formula, space group, case, experiment, functional, mean atomic volume [Å3/atom]
DyAgSe2, R-3m, -, -, DFT (PBEsol), 22.8
TaNb5C6, R32, "(0001) biaxial strain, ε = -0.5%", -, PET-MAD-S 1.6 (machine-learned potential), 13.0
In2BiSe, R-3m, -, -, r2SCAN+D4, 27.5
Ti5CN4, R-3m, -, -, DFT (PBEsol), 9.4
CsMoBr6, R-3m, -, -, DFT (PBEsol), 32.7
Ti5CrMn6, Immm, under 7.5 GPa, -, DFT (PBEsol), 11.9
ZrRhPdAg, Pmmm, -, -, DFT (r2SCAN), 16.3
CuNiO2, I4122, "(100) biaxial strain, ε = +3%", -, DFT (r2SCAN), 10.3
K3MoTe4, I-43m, -, -, MACE-MPA-0 (machine-learned potential), 40.0
ZrW2TaC4, C2/m, -, -, vdW-DF2, 11.9
CoNiC2, Pm, -, -, DFT (r2SCAN), 7.9
omega-phase Ti, -, -, Ti (P63/mmc): volume = 17.66 Å³/atom (diffraction), DFT (PBEsol), 16.4